DFT results

Compound & Space group & Case & Functional & Remark & Result & observed \\
\hline
layered Li$_{2}$MnO$_{3}$ & C2/m, No. 12 & - & LDA & doubtful & hole mass (harmonic mean over directions) 3.405 m_e & - \\
TiNbO$_{4}$ & I$\bar{4}$m2, No. 119 & +1.6% (001) biaxial strain & PW91 & - & density of states within about 0.2 eV of the Fermi level 0.574 states/eV per atom; spin polarisation near the Fermi level 65.40 %; largest spin moment on one atom 0.390 μB & - \\
ordered PdSi$_{0.5}$Ge$_{0.5}$ & P2$_{1}$, No. 4 & uniaxial [010] strain of -3% & GGA-PBEsol & doubtful: it relaxed to a cell whose proportions differ from the given one's by over 8% & density of states within about 0.2 eV of the Fermi level 0.302 states/eV per atom; energy relative to the unstrained cell 6.200 meV/atom; uniaxial stress, positive in tension -4.553 GPa & - \\
Cr$_{2}$Sn$_{2}$O$_{7}$ & I4$_{1}$/amd, No. 141 & - & PBE+U & - & volume 12 Å³/atom & - \\
SnGeSSe & - & 2D sheet & HSEsol & - & theoretical smallest direct gap 1.646 eV & - \\
Li$_{4}$CaSe$_{2}$I$_{2}$ & P4/mmm, No. 123 & - & GGA-PBEsol & - & elastic Debye temperature 204.7 K & - \\
Bi$_{2}$As$_{4}$Se$_{6}$Te$_{3}$ & - & 2D sheet & GGA-PBE & - & mean distance to the nearest neighbour 2.729 Å; height between the outermost atoms 7.216 Å; lattice constant a 4.023 Å; lattice constant b 21.07 Å; mean distance from the As site to its 6 nearest neighbours 2.847 Å & - \\
PdAl & Pm$\bar{3}$m, No. 221 & at the lattice parameters of PdIn & r²SCAN & - & bulk modulus 51 GPa & - \\
Mg2ZnO3 & P-3m1 & -0.8% uniaxial strain along [0001] & GGA-PBEsol & - & hole mass (harmonic mean over directions) 1.071 m_e; energy relative to the unstrained cell 0.573 meV/atom; uniaxial stress, positive in tension -2.332 GPa & - \\
CoMn & R$\bar{3}$m, No. 166 & +1.2% shear, axes [11$\bar{2}$0] and [0001] & GGA-PBEsol & doubtful & largest spin moment on one atom 0.001 μB; energy relative to the unstrained cell 0.672 meV/atom; shear stress 1.764 GPa & - \\
β-diplatinum silicide & - & +3.6% strain along [0001], no Poisson relaxation & GGA-PBEsol & - & density of states within about 0.2 eV of the Fermi level 0.223 states/eV per atom & - \\
MgCd$_{2}$Se$_{3}$ & Imm2, No. 44 & - & GGA-PBEsol & without LO-TO splitting & top optical phonon 277 cm-1 & - \\
SrBiS$_{2}$F & P4/nmm, No. 129 & - & PET-MAD-S 1.6+D3(BJ) (machine-learned potential) & - & volume 23 Å³/atom & volume 22.98 Å³/atom (300 K, diffraction) \\
Mo3Fe3GaGe & Pm & - & r²SCAN & doubtful: it includes the strain energy of another functional's geometry & energy of formation 0.0 eV/atom & - \\
Al2PSb & P-4m2 & - & PBE0 & - & theoretical band gap 1.9 eV & - \\
wurtzite copper hydride & - & +1% (10$\bar{1}$0) biaxial strain & GW (G0W0 from PBEsol) & - & theoretical band gap 0.9 eV & - \\
Cs$_{2}$Tl$_{2}$BrCl$_{5}$ & I4mm, No. 107 & uniaxial [100] strain of -3.6% & HSE06@PBE & - & theoretical band gap 1.2 eV & - \\
ordered W$_{0.5}$Mo$_{0.5}$Te$_{2}$ & P$\bar{6}$m2, No. 187 & +1.5% (0001) biaxial strain & HSE & - & theoretical band gap 1.0 eV & - \\
Zr$_{2}$Ta$_{3}$N$_{5}$ & I4/mmm, No. 139 & - & AM05 & - & density of states within about 0.2 eV of the Fermi level 0.350 states/eV per atom & - \\
CaPd2Ge2 & I4/mmm & - & r²SCAN & - & density of states within about 0.2 eV of the Fermi level 0.500 states/eV per atom & - \\
AuCu$_{2}$Sn$_{3}$ & P$\bar{3}$m1, No. 164 & - & PET-OMat-S (machine-learned potential) & - & energy of formation -0.1 eV/atom & - \\
zinc oxide & F$\bar{4}$3m, No. 216 & - & revPBE & - & energy of formation -1.4 eV/atom & ZnO (zincite, P63mc): formation enthalpy -348.28 kJ/mol (298 K) \\
antifluorite magnesium plumbide & - & uniaxial [001] strain of +3% & EAM (force field) & without LO-TO splitting & top optical phonon 163 cm-1 & - \\
Pb$_{2}$HgB$_{2}$O$_{6}$ & R$\bar{3}$m, No. 166 & - & GGA-PBE & - & energy of formation -1.5 eV/atom & - \\
tantalum pentoxide & Cmmm, No. 65 & - & MACE-MPA-0 (machine-learned potential) & - & volume 14 Å³/atom & Ta2O5 (Pmmm): volume 12.73 Å³/atom (diffraction) \\
MgPb & Pmma, No. 51 & (001)-plane biaxial strain: +3%, cell clamped out of plane & GGA-PBEsol & - & mean distance to the nearest neighbour 3.232 Å; shortest distance from Mg to its first shell of neighbours 3.232 Å; longest distance from Mg to its first shell of neighbours 3.857 Å & - \\
GeSi$_{5}$ & C2/m, No. 12 & uniaxial [010] strain of -1.5% & Tersoff (force field) & - & volume 20 Å³/atom & - \\
Sr$_{2}$PbTi$_{3}$O$_{9}$ & P4/mmm, No. 123 & -0.5% (001) biaxial strain & PET-MAD-S 1.6 (machine-learned potential) & - & volume 12 Å³/atom & - \\
rutile titanium dioxide & - & +1.5% (110) biaxial strain & LDA & - & lattice constant a 4.576 Å; lattice constant c 2.967 Å; density 4.270 g/cm³; mean distance to the nearest neighbour 1.948 Å; shortest distance from O to its first shell of neighbours 1.939 Å; longest distance from O to its first shell of neighbours 1.992 Å & unstrained TiO2 (rutile, P42/mnm): a = 4.593 Å, density 4.24 g/cm³ \\
Na$_{6}$BiSbO$_{8}$ & P2, No. 3 & - & GGA-PBEsol & - & energy of formation -1.6 eV/atom & - \\
In$_{3}$Al$_{3}$Sb$_{3}$PAs$_{2}$ & Cm, No. 8 & 2 GPa & GGA-PBEsol & - & longest distance from Al to its first shell of neighbours 2.657 Å; change in volume -3.335 % & - \\
AlB$_{3}$N$_{4}$ & Pm, No. 6 & - & GLLB-SC & - & mean electron mass 0.72 m_e & - \\